First-principles data

Crystal & Space group & expt. & Theory & Remark & Magnetic moment per atom [Bohr magnetons per atom] \\
\hline
Ti2SiC & P63/mmc & - & DFT (r2SCAN) & - & 0.00 \\
tetragonal BiAgF$_4$ & P4/mmm & - & DFT (r2SCAN) & - & 0.00 \\
tetragonal Pt$_8$Co$_2$As & P4/mmm & - & DFT (r2SCAN) & - & 0.00 \\
Ni2BeAs & Pmmn & - & DFT (PBE) & - & 0.00 \\
tetragonal lead(II) metasilicate & I$\bar{4}$ & - & DFT (r2SCAN) & - & 0.00 \\
orthorhombic Mn$_2$MgLiS$_4$ & Pmn2$_1$ & - & DFT (r2SCAN) & the magnetic order is undecided & 0.00 \\
rhombohedral CoLa & R$\bar{3}$m & - & DFT (r2SCAN) & - & 0.00 \\
monoclinic Mn$_2$CuNaF$_8$ & P2 & - & DFT (r2SCAN) & - & 0.67 \\
hexagonal MnHfP & P$\bar{6}$2m & MnHfP (orthorhombic TiNiSi-type, Pnma): saturation moment per atom 0.6667 μB (2 K, magnetometry) & DFT (r2SCAN) & the magnetic order is undecided & 0.00 \\
orthorhombic Sc$_2$CaS$_4$ & Pnma & - & r²SCANh & - & 0.00 \\
tetragonal Ga$_2$Mn$_2$Mo & I4/mmm & - & DFT (r2SCAN) & - & 0.00 \\
tetragonal Co$_2$BaS$_4$ & I4/m & - & DFT (r2SCAN) & - & 0.29 \\